{"formula": "Lu2VAsO8", "sg": "I-4m2", "xc": "DFT (PBEsol)", "energy of formation [eV per atom]": -2.74}
{"formula": "RbLuIn2I6", "sg": "R3", "xc": "HSE06 hybrid DFT", "computed smallest direct gap [eV]": 3.553, "shear modulus (Hill average) [GPa]": 2.34, "Young's modulus (Hill average) [GPa]": 6.50, "elastic constant C11 [GPa]": 13.96, "elastic constant C12 [GPa]": 11.01, "elastic constant C13 [GPa]": 7.59}
{"formula": "MgPb2Sn2Te5", "sg": "Imm2", "xc": "DFT (PBEsol)", "remark": "doubtful: the gap is so narrow that the bands may be inverted", "hole mass (harmonic mean over directions) [m_e]": 0.183}
{"formula": "AlLaAgIn", "sg": "F-43m", "xc": "HSE06 hybrid DFT", "remark": "doubtful: it includes the strain energy of another functional's geometry", "energy of formation [eV per atom]": -0.29}
{"formula": "CoB", "sg": "Cmcm", "observed": "CoB (Pnma): volume 7.86 Å³/atom (diffraction)", "xc": "r2SCAN meta-GGA", "volume [Å³ per atom]": 7.6}
{"formula": "L12 TaIr3", "sg": "Pm-3m", "xc": "rev-vdW-DF2", "density of states within about 0.2 eV of the Fermi level [states/eV per atom]": 0.357, "mean Fermi velocity [10⁵ m/s]": 6.184}
{"formula": "gallia (Ga2O3)", "sg": "Ia-3", "case": "at 1.5 GPa", "observed": "Ga2O3 (β, C2/m) at ambient pressure: smallest direct gap 4.9 eV (ARPES)", "xc": "DFT-LDA", "computed smallest direct gap [eV]": 2.728}
{"formula": "Pb2CdI6", "sg": "P-31m", "case": "at 3 GPa", "xc": "HSE06+D3", "computed smallest direct gap [eV]": 3.098}
{"formula": "Rb3BiSe4", "sg": "I-43m", "xc": "DFT (PBEsol)", "remark": "without LO-TO splitting", "top optical phonon [cm⁻¹]": 193}
{"formula": "ScTa5", "sg": "Cmmm", "xc": "HSE06 hybrid DFT", "volume [Å³ per atom]": 18.8}
{"formula": "ZnAu2Sn", "sg": "Fm-3m", "xc": "DFT (PBEsol)", "density of states within about 0.2 eV of the Fermi level [states/eV per atom]": 0.402, "mean Fermi velocity [10⁵ m/s]": 11.13, "Drude plasma energy (mean over directions) [eV]": 8.582, "resistivity times mean free path, ρλ (mean over directions) [10⁻¹⁶ Ω m²]": 7.790}
{"formula": "Ga3AlPAs3", "sg": "R3m", "case": "+1.2% biaxial strain in the (11-20) plane", "xc": "r2SCAN meta-GGA", "volume [Å³ per atom]": 22.5}